First-principles data

hexagonal Ni₂SeS (P6̄m2, No. 187) | r²SCAN linear response, mean field | mean-field Néel temperature T_N from linear-response theory 757 K
tetragonal Ni₂BaF₆ (P4/mmm, No. 123) | r²SCAN linear response, mean field | mean-field Néel temperature T_N from linear-response theory 351 K
orthorhombic bismuth chromite, transition: Néel | r²SCAN linear response | mean-field Néel temperature T_N from linear-response theory 164 K | linear-response Curie–Weiss temperature ΘCW -169 K | width of the magnon spectrum calculated by linear response 31 meV | magnon velocity from linear response 11.0 km s⁻¹; vs lab value: BiCrO3 (C2/c): Curie-Weiss temperature -351 K (fitted between 250 and 400 K, from the magnetic susceptibility, on a polycrystal)
tetragonal Zn₂Mn₂RbAs₃ (P4̄m2, No. 115), transition: Néel | r²SCAN linear response, mean field | mean-field Néel temperature T_N from linear-response theory 530 K
rhombohedral ReCaO₃ (R3̄c, No. 167) | r²SCAN linear response, mean field | mean-field Néel temperature T_N from linear-response theory 1187 K
rhombohedral ReTiBa₂O₆ (R3̄m, No. 166), transition: Néel | r²SCAN linear response, mean field | mean-field Néel temperature T_N from linear-response theory 950 K
tetragonal Fe₂BaTe₄ (I4/m, No. 87) | r²SCAN linear response, mean field | mean-field Néel temperature T_N from linear-response theory 1556 K
RbKFe2F6 (I422), transition: Néel | r²SCAN linear response, mean field | mean-field Néel temperature T_N from linear-response theory 187 K
orthorhombic MnReB (Fmmm, No. 69), transition: Néel | PBE linear response, mean field | mean-field Néel temperature T_N from linear-response theory 847 K
monoclinic Fe₂AgKTe₄ (P2, No. 3) | r²SCAN linear response, mean field | mean-field Néel temperature T_N from linear-response theory 1454 K
tetragonal NiKF₂ (P4/mmm, No. 123) | r²SCAN linear response, mean field | mean-field Néel temperature T_N from linear-response theory 170 K
tetragonal CuRbCl₂F (I4/mcm, No. 140), transition: Néel | r²SCAN linear response, mean field | mean-field Néel temperature T_N from linear-response theory 376 K
KLaCuO2(CO3) (P4bm) | r²SCAN linear response, mean field | mean-field Néel temperature T_N from linear-response theory 324 K
tetragonal Pd₂MgRb₃F₉ (P4/mmm, No. 123) | r²SCAN linear response, mean field | mean-field Néel temperature T_N from linear-response theory 990 K
lanthanum ferrite perovskite (Pnma, No. 62), transition: Néel | r²SCAN+U linear response | mean-field Néel temperature T_N from linear-response theory 776 K | linear-response Curie–Weiss temperature ΘCW -714 K | width of the magnon spectrum calculated by linear response 87 meV | magnon velocity from linear response 30.5 km s⁻¹; vs lab value: Curie-Weiss temperature -2000 K (very approximate, Curie-Weiss law poorly obeyed)
orthorhombic FeCoCsTe₃ (Ama2, No. 40) | r²SCAN linear response, mean field | mean-field Néel temperature T_N from linear-response theory 1247 K